Simulation summary

* CrFe2GaC in P4/mmm, neutral Fe-on-Cr antisite, 30-atom cell, from the pure elements: DFT-PBEsol defect formation energy -0.15 eV
* Ir5Sn7 in I4mm, Co substituting for Ir (9-fold site), 1 in 15: DFT-HSE06 density of states within about 0.4 eV of the Fermi level 0.280 states/eV per atom
* RbAuC2 in P4/mmm: mBEEF calculated smallest direct gap 2.578 eV
* Sr2FeTaO6 in P21/c, (010) surface, film thickness 5.6 Å: DFT-HSE06 (remark: not the ground state) calculated band gap 3.19 eV [experimental value: Sr2FeTaO6 (alloy, Pnma): band gap = 2.08 eV (nanostructure, diffuse reflectance)]
* Ca2Pt2Cd in Immm, (010) surface, 8.7 Å film: DFT-HSE06 density of states within about 0.2 eV of the Fermi level 0.263 states/eV per atom
* ZnSiP2 in C2: MACE-MPA-0 (machine-learned potential) shear modulus (Hill average) 39.70 GPa, Young's modulus (Hill average) 103.5 GPa, elastic constant C11 138.6 GPa, elastic constant C12 49.92 GPa, elastic constant C13 71.23 GPa, elastic constant C33 130.0 GPa
* BeCuGaSe3 in Cm, (010) surface, film thickness 7.7 Å: DFT-PBEsol electron affinity 3.99 eV
* Sr4SnSiO8 in F222: DFT-HSE06 calculated band gap 4.36 eV